First-principles data

With B3LYP, we obtain for monoclinic In2Si2O7 (C2/m) a formation energy of -2.4 eV/atom. With HSE06+D3, we obtain for cubic mercury beryllium telluride (Hg3BeTe4) (P-43m) a formation energy of -0.2 eV/atom. With rev-vdW-DF2, we obtain for Ta3TeI3Br4 (P3m1) a formation energy of -0.7 eV/atom. With r2SCAN, we obtain for Li2B (P-3m1) a formation energy of -0.1 eV/atom. Calculations on triclinic sodium manganese oxide (Na2Mn3O7) (P-1) with r2SCAN+U yield a formation energy of -2.0 eV/atom. Calculations on MoAlGe (P3212) with r2SCAN yield a formation energy of -0.3 eV/atom. Calculations on CaZn7Sn16O40 (Fmm2) with r2SCANh yield a formation energy of -1.8 eV/atom. Calculations on Bi2Mn13Ga4Si2O28 (C2/m) with r2SCAN+U yield a formation energy of -2.1 eV/atom. Calculations on hexagonal zirconium titanium nitride (Zr2TiN) (P63/mmc) with r2SCAN yield a formation energy of -0.9 eV/atom. Calculations on rock-salt LuS (Fm-3m) with r2SCAN yield a formation energy of -2.1 eV/atom. Experimentally, it has a formation enthalpy of -416.6 kJ/mol (powder, 298 K, Knudsen effusion mass spectrometry with Gibbs-Duhem integration). Calculations on tetragonal Cu3Au4 intermetallic (I4/mmm) with r2SCAN yield a formation energy of 0.0 eV/atom. Calculations on orthorhombic strontium gold tin sulfide (SrAu2SnS4) (I222) with HSE06 yield a formation energy of -0.8 eV/atom. With r2SCAN+U, we obtain for monoclinic gadolinium vanadium molybdenum fluoride (Gd7V8MoF48) (C2/m) a formation energy of -3.6 eV/atom. Calculations on Th3Pt4Zn4 (Immm) with r2SCAN+rVV10 yield a formation energy of -0.9 eV/atom. Calculations on cubic tantalum arsenide (TaAs) (Fm-3m) (nonmagnetic calculation) with r2SCAN yield a formation energy of 0.0 eV/atom. Calculations on monoclinic Al2Te4O11 (P21/c) with r2SCAN+rVV10 yield a formation energy of -1.8 eV/atom.